Na2ZnP2O7 (P42/mnm): calculated and measured properties

Volume
- calculated, r2SCAN: 12.71 Å³/atom
- experiment: 12.65 Å³/atom (diffraction)